Calculated properties

Within PBE+D3(BJ), 1T-PtSe2 in P-3m1 (-2% biaxial strain in the (0001) plane) (remark: without LO-TO splitting) is found to have a top zone-centre optical mode of 220 cm-1.

Within CHGNet 0.3.0 (machine-learned potential), Ni2TeO in P4/mmm, no. 123 (remark: not the ground state; without LO-TO splitting) is found to have a top zone-centre optical mode of 353 cm-1.

SnGeSiO6 in P2 was studied in rigid-ion Morse (force field) (remark: without LO-TO splitting), where its top zone-centre optical mode equals 1050 cm-1.

Within PET-OMat-S (machine-learned potential), Nb3Co3SnGeSi2 in Pm (remark: without LO-TO splitting) is found to have a top zone-centre optical mode of 481 cm-1.

IrPtAu2 in P-6m2, no. 187 was studied in MACE-MPA-0 (machine-learned potential) (remark: without LO-TO splitting), where its top zone-centre optical mode equals 131 cm-1.

Pb3Ge2Sn in P3m1, no. 156 was studied in PET-MAD-S 1.6 (machine-learned potential) (remark: without LO-TO splitting), where its top zone-centre optical mode equals 203 cm-1.

Ba3ZrSn2O9 in Cmmm was studied in MACE-MPA-0 (machine-learned potential) (remark: without LO-TO splitting), where its top zone-centre optical mode equals 685 cm-1.

Nb3Hf2C2N3 in Imm2, no. 44 was studied in MACE-MPA-0 (machine-learned potential) (remark: without LO-TO splitting), where its top zone-centre optical mode equals 567 cm-1.

Within PET-OMat-S (machine-learned potential), half-Heusler HfNiSi (+1.5% [001] uniaxial strain) (remark: without LO-TO splitting) is found to have a top zone-centre optical mode of 308 cm-1.

Within PBE, Cs2MoZnF6 in Fm-3m (remark: without LO-TO splitting) is found to have a top zone-centre optical mode of 558 cm-1.

Within MACE-MPA-0 (machine-learned potential), YIn2AlN4 in I4/mmm, no. 139 (remark: without LO-TO splitting) is found to have a top zone-centre optical mode of 509 cm-1.

Within PBEsol, alpha-AlF3 in R-3c (+2% biaxial strain in the (0001) plane) (remark: without LO-TO splitting) is found to have a top zone-centre optical mode of 698 cm-1.

In2Co3Ni3C2 in P-4m2, no. 115 was studied in PET-OMat-S (machine-learned potential) (remark: without LO-TO splitting), where its top zone-centre optical mode equals 649 cm-1.

Within PBEsol, KCdSb in P63mc, no. 186 (remark: without LO-TO splitting) is found to have a top zone-centre optical mode of 158 cm-1.

Within LDA, Pb4CGe3 in Amm2, no. 38 (remark: without LO-TO splitting) is found to have a top zone-centre optical mode of 431 cm-1.

TaNbO5 in Pm, no. 6 (biaxially strained by +2.4% in the (001) plane) was studied in r2SCAN (remark: without LO-TO splitting), where its top zone-centre optical mode equals 830 cm-1.

GaP (+2.4% biaxial strain parallel to (001), zero out-of-plane strain) was studied in PBE+D3 (remark: without LO-TO splitting), where its top zone-centre optical mode equals 339 cm-1. When unstrained GaP (zinc blende, F-43m) is measured, the highest zone-centre phonon is 367.3 cm⁻¹ (300 K, Raman scattering).

TaNbO4 in I41md, no. 109 was studied in PET-OMat-S (machine-learned potential) (remark: without LO-TO splitting), where its top zone-centre optical mode equals 715 cm-1.

Within PET-MAD-S 1.6 (machine-learned potential), Mg4SiGe in R-3m (remark: without LO-TO splitting) is found to have a top zone-centre optical mode of 293 cm-1.

orthorhombic CaCl2 in Pnnm was studied in PBEsol (remark: without LO-TO splitting), where its top zone-centre optical mode equals 246 cm-1.

NaHS in P21/m, no. 11 was studied in PBEsol (remark: without LO-TO splitting), where its top zone-centre optical mode equals 2500 cm-1.

Within SCC-DFTB+LJ (tight binding), a free-standing 2D crystal of C (uniaxially strained in-plane by +1.2%, normal to a shortest lattice vector) (remark: without LO-TO splitting) is found to have a top zone-centre optical mode of 1760 cm-1.

Within PET-OMAD-S (machine-learned potential), B2 PdLi (biaxially strained by +2% in the (001) plane) (remark: without LO-TO splitting) is found to have a top zone-centre optical mode of 384 cm-1.

SrIn2As2 in P63/mmc, no. 194 (-2.4% [11-20] uniaxial strain) was studied in PBEsol (remark: without LO-TO splitting), where its top zone-centre optical mode equals 208 cm-1.

Within MACE-MPA-0 (machine-learned potential), LuCu2InO4 in P-3m1, no. 164 (remark: without LO-TO splitting) is found to have a top zone-centre optical mode of 672 cm-1.

Within PBE+D3, InBNP in P3m1, no. 156 (at 8 GPa) (remark: without LO-TO splitting) is found to have a top zone-centre optical mode of 961 cm-1.

SrAlSn in P63/mmc, no. 194 (cell parameters taken from SrGaSn) was studied in MACE-MPA-0 (machine-learned potential) (remark: without LO-TO splitting), where its top zone-centre optical mode equals 278 cm-1.

MoRu in P-6m2, no. 187 (at 2.5 GPa) was studied in PBEsol (remark: without LO-TO splitting), where its top zone-centre optical mode equals 171 cm-1.

SnSi3C4 in P3m1, no. 156 (biaxially strained by +1.5% in the (0001) plane) was studied in PBEsol (remark: without LO-TO splitting), where its top zone-centre optical mode equals 879 cm-1.

Within PBEsol, cubic CsPbBr3 in Pm-3m, no. 221 (-1% [110] uniaxial strain) (remark: without LO-TO splitting) is found to have a top zone-centre optical mode of 96 cm-1.

Within PBE, HgSiNAs in P3m1, no. 156 (remark: without LO-TO splitting) is found to have a top zone-centre optical mode of 877 cm-1.

Within PET-MAD-S 1.6 (machine-learned potential), WO3 in P4/nmm, no. 129 (remark: without LO-TO splitting) is found to have a top zone-centre optical mode of 1023 cm-1.